DFT results

r²SCAN run on trigonal SrAs₂O₆ [P3̄1m] finished: cell volume per atom = 12.5 Å3/atom
r²SCAN run on rhombohedral RhCu₃H [R3m] finished: cell volume per atom = 10.2 Å3/atom
r2SCAN+rVV10 run on Al2BiAs [I-42d] finished: cell volume per atom = 26.8 Å3/atom
r²SCAN run on rhombohedral Ti₂FeCo₃GaGe [R3m] finished: cell volume per atom = 12.3 Å3/atom
r2SCAN+U run on triclinic PrBi₈Fe₇(BO₃)₁₆ [P1] finished: cell volume per atom = 11.1 Å3/atom
r2SCANh run on monoclinic Mg₁₆IrAs₇N₂₄ [Pm] finished: cell volume per atom = 12.0 Å3/atom
r²SCAN run on tetragonal Sc₂Rh₃Cd₂ [I4/mmm] finished: cell volume per atom = 17.1 Å3/atom
r2SCAN+rVV10 run on AlP [P42/mnm] finished: cell volume per atom = 21.4 Å3/atom
r2SCAN+rVV10 run on CaSnSe2 [R-3m] finished: cell volume per atom = 26.8 Å3/atom
HSE run on monoclinic iridium(III) sulfate (Ir₂(SO₄)₃) [P2₁/c] finished: cell volume per atom = 12.0 Å3/atom
B3LYP run on orthorhombic Au₁₇InAl₁₈S₃₆ [Amm2] finished: cell volume per atom = 20.5 Å3/atom
GGA-PBEsol run on CsHf4O7N [C2/c] finished: cell volume per atom = 17.4 Å3/atom
HSEsol run on rhombohedral Sc₂Th₃N₆ [R3̄c] finished: cell volume per atom = 14.0 Å3/atom
r2SCAN+rVV10 run on tetragonal KSr₄Ti₂Ta₆Ru₁₆Sn₈ [I4/mmm] finished: cell volume per atom = 20.2 Å3/atom
r²SCAN run on monoclinic Nb₇Mo₂C₈ [C2/m] finished: cell volume per atom = 11.7 Å3/atom
r²SCAN run on tetragonal CsNi₂₀N₄ [P4/mmm] finished: cell volume per atom = 13.1 Å3/atom
r2SCAN+rVV10 run on tetragonal Cs₆Hg₃F₂ [P4/mbm] finished: cell volume per atom = 40.2 Å3/atom
r²SCAN run on orthorhombic monostrontium ruthenate (SrRuO₃) [Cmcm] finished: cell volume per atom = 12.9 Å3/atom; vs measured: SrRuO3 (Pnma): volume 12.08 Å³/atom (diffraction)
r2SCAN+U run on rhombohedral SrMg₆Al₆Ti₂O₂₀ [R3̄] finished: cell volume per atom = 9.8 Å3/atom
r²SCAN run on rhombohedral strontium zirconium trioxide (SrZrO₃) [R3̄c] finished: cell volume per atom = 13.9 Å3/atom; vs measured: SrZrO3 (Pnma): volume 13.79 Å³/atom (diffraction)
r²SCAN run on BaB8C2N6 [Pnnm] finished: cell volume per atom = 13.8 Å3/atom
r2SCAN+U run on La2Mg12O15 [P-4m2] finished: cell volume per atom = 11.2 Å3/atom
r2SCAN+U run on rhombohedral Zn₂Mn₃O₈ [R3̄m] finished: cell volume per atom = 10.4 Å3/atom
r²SCAN run on orthorhombic TlCu₂TaS₄ [Ama2] finished: cell volume per atom = 23.5 Å3/atom; vs measured: volume 23.07 Å³/atom (diffraction)
r²SCAN run on orthorhombic Fe₅Ga₂B₂ [Cmce] finished: cell volume per atom = 10.8 Å3/atom
r2SCAN+rVV10 run on orthorhombic Rb₂MgSiTe₂Se₂ [Fmm2] finished: cell volume per atom = 31.4 Å3/atom
HSE run on Sc2WO6 [P321] finished: cell volume per atom = 11.7 Å3/atom
r²SCAN run on monoclinic CaAs₂O₆ [C2/c] finished: cell volume per atom = 15.1 Å3/atom
r2SCANh run on triclinic SrBi₁₂Sc₁₀HfO₃₆ [P1] finished: cell volume per atom = 13.9 Å3/atom
r2SCAN+U+rVV10 run on rhombohedral Co₂(SeO₃)(TeO₃) [R3] finished: cell volume per atom = 13.8 Å3/atom
r²SCAN run on orthorhombic LaYAl₂O₆ [Pmn2₁] finished: cell volume per atom = 10.6 Å3/atom
HSE06+D3 run on Bi3GaAl2Mo2Se13 [P312] finished: cell volume per atom = 24.4 Å3/atom